DFT results

Ca2AgZn2 (space group Immm, no. 71) was studied in DFT (PBEsol), where its computed band gap equals 0.00 eV.

Sc6InAlN8 (space group R3m, no. 160) was studied in DFT (r2SCAN), where its computed band gap equals 0.72 eV.

Within PBEsol0+SOC, Mg2Cd2STe3 (space group Pmm2, no. 25) is found to have a computed band gap of 2.40 eV.

Within GAM, HfPd2Si (space group P63/mmc, no. 194) (same cell size and shape as HfPd2Al) is found to have a computed band gap of 0.00 eV.

Within HSEsol, Ru2CoNi2 (space group C2/m) (remark: doubtful: the cell isn't fully relaxed) is found to have a computed band gap of 0.00 eV.

Ta2Se (space group P4/nmm, no. 129) ((001) plane strained biaxially by +3%, remaining dimensions unchanged) was studied in HSE06+D3(BJ), where its computed band gap equals 0.00 eV. In experiments on unstrained Ta2Se (P4/nmm), the band gap is 0 eV (a metal, no gap).

ZrNbAl (space group P63/mmc, no. 194) was studied in TM, where its computed band gap equals 0.00 eV.

Within hybrid DFT (HSE06), Mg3CdSSeTe2 (space group Cm, no. 8) (3 GPa) is found to have a computed band gap of 2.49 eV.

Within hybrid DFT (HSE06), ScInN2 (space group R-3m, no. 166) (2 GPa) is found to have a computed band gap of 3.12 eV.

Al2SnTe (space group I-42d, no. 122) was studied in HSE12s, where its computed band gap equals 1.60 eV.

Within hybrid DFT (HSE06), Pb3Sn2SeTe4 (space group R-3m, no. 166) (+1.6% (11-20) biaxial strain) is found to have a computed band gap of 0.56 eV.

Within WC, Zr2S (space group P63/mmc, no. 194) (+0.75% strain applied along the [0001] axis) is found to have a computed band gap of 0.00 eV.

Ti3ZnCo2 (space group P4/mmm, no. 123) was studied in DFT (r2SCAN), where its computed band gap equals 0.00 eV.

Hf2Ni2AlSb (space group I-42d, no. 122) was studied in PBEsol+DMFT, where its computed band gap equals 0.42 eV.

Within DFT (PBEsol), lithium arsenide (space group Pm-3n, no. 223) is found to have a computed band gap of 0.88 eV.

Ga2AlPAs2 (space group P3m1, no. 156) was studied in v2-sregTM, where its computed band gap equals 1.36 eV.

Mg3TiAg4 (space group P4/mmm, no. 123) was studied in SOGGA, where its computed band gap equals 0.00 eV.

sodium bromide (space group P42/mnm, no. 136) was studied in hybrid DFT (HSE06), where its computed band gap equals 5.39 eV. As measured, NaBr (NaCl structure, Fm-3m) has a band gap of 7.5 eV.

Within HISS, CaPdAl6 (space group P4/mmm, no. 123) (-1.6% (001) biaxial strain) is found to have a computed band gap of 0.00 eV.

Sc3AlN4 (space group Cmmm, no. 65) ((001) plane strained biaxially by -1.5%, remaining dimensions unchanged) was studied in GLLB-SC, where its computed band gap equals 1.52 eV.

Hg3ZnTe4 (space group Pm, no. 6) (under uniaxial strain of -3.6% in the [100] direction, other dimensions fixed) was studied in hybrid DFT (HSE06), where its computed band gap equals 0.59 eV.

Within DFT-LDA, Cd4SeTe3 (space group Pm, no. 6) (-1% (001) biaxial strain) is found to have a computed band gap of 0.28 eV.

Within hybrid DFT (HSE06), RbPCl6 (space group C2/m, no. 12) is found to have a computed band gap of 3.25 eV.

lithium peroxide (space group P-62m, no. 189) (+2% strain applied along the [1-100] axis) was studied in hybrid DFT (HSE06), where its computed band gap equals 4.12 eV. When unstrained LiO (P63/mmc) is measured, the optical gap is 3.0 eV (powder, 295 K, UV/Vis diffuse reflectance).

Within hybrid DFT (HSE06), Lu (space group P63/mmc) (+1% biaxial strain in the (11-20) plane) is found to have a computed band gap of 0.00 eV. In experiments on unstrained Lu (P63/mmc), the band gap is 0 eV (a metal, no gap).

K2NaLiSe2 (space group P-4m2, no. 115) (same cell size and shape as K2NaLiS2) was studied in DFT (PBEsol), where its computed band gap equals 2.74 eV.

Within WC, SrGa2Bi (space group P4/mmm, no. 123) is found to have a computed band gap of 0.00 eV.

Within DFT (PBEsol), CsKNaLuF6 (space group I-4, no. 82) is found to have a computed band gap of 5.89 eV.

SiGe (space group Imm2, no. 44) (-0.8% (001) biaxial strain) was studied in hybrid DFT (HSE06), where its computed band gap equals 0.54 eV. In experiments on Si0.5Ge0.5 (alloy, amorphous), the optical gap is 1.43 eV (film, hydrogenated a-Si,Ge:H, about 50 at.% Ge, magnetron sputtered, Tauc plot).

half-Heusler ZrPdSn was studied in WC, where its computed band gap equals 0.48 eV.

Within hybrid DFT (HSE06), ScNi2B2 (space group C2/c) is found to have a computed band gap of 0.00 eV.

Within DFT (PBEsol), CuAg2C3N3S3 (space group Cm, no. 8) is found to have a computed band gap of 2.01 eV.